First-principles data

compound  space group  system  functional  remark  result  experimental value
Mg8Pt4Pd2LiZn  P2/m, no. 10  -  LDA  -  calculated electronic band gap 0.00 eV  -
AgGe2As3  Cc, no. 9  -  WC  doubtful: it includes the strain energy of another functional's geometry  formation energy per atom 0.09 eV per atom  -
Li2CuSbS4  Pc  -  r2SCAN  -  cell length a 6.374 angstrom; b lattice parameter 6.694 angstrom; lattice parameter c 10.10 angstrom; density ρ 3.240 g/cm3; nearest-neighbor distance averaged over all atoms 2.335 angstrom; β angle of the conventional unit cell 128.9 degrees  -
Ba2YInAg2S2Se4  C2/m, no. 12  -  r2SCAN0  -  calculated electronic band gap 2.32 eV  -
B7N3P3As  Imm2, no. 44  at 8 GPa  HSE06  -  calculated direct gap Eg,dir 1.043 eV  -
MnIr2Al4  R-3m, no. 166  -  LDA  -  electronic density of states near the Fermi level (within about 0.2 eV) 0.374 states/eV per atom; spin polarization near EF -21.94 %; maximum local spin moment 2.847 Bohr magnetons  -
Sr3In2O4Te2  R-3m, no. 166  -  HSE06+D3(BJ)  doubtful: it includes the strain energy of another functional's geometry  formation energy per atom -1.65 eV per atom  -
Y3GaO6  Cmc21, no. 36  +1% biaxial strain in the (001) plane  mBJ  -  calculated electronic band gap 5.84 eV  unstrained Y3GaO6 (Cmc21): band gap = 5.49 eV (powder, UV-visible absorption)
Mg2CuInSe4  P1, no. 1  P1 order with 50% unlike pairs  PBEsol  -  formation energy per atom -0.77 eV per atom  -
Ir7Sn  Fm-3m  +0.8% uniaxial strain along [110]  PET-MAD-S 1.6 (machine-learned potential)  -  cell volume per atom 14.8 Å³ per atom  -
TaTiW2  Fm-3m, no. 225  -  TPSS  -  electronic density of states near the Fermi level (within about 0.4 eV) 1.156 states/eV per atom  -
F  R-3m, no. 166  at 8 GPa  DD-RSH-CAM  -  calculated direct gap Eg,dir 11.60 eV  -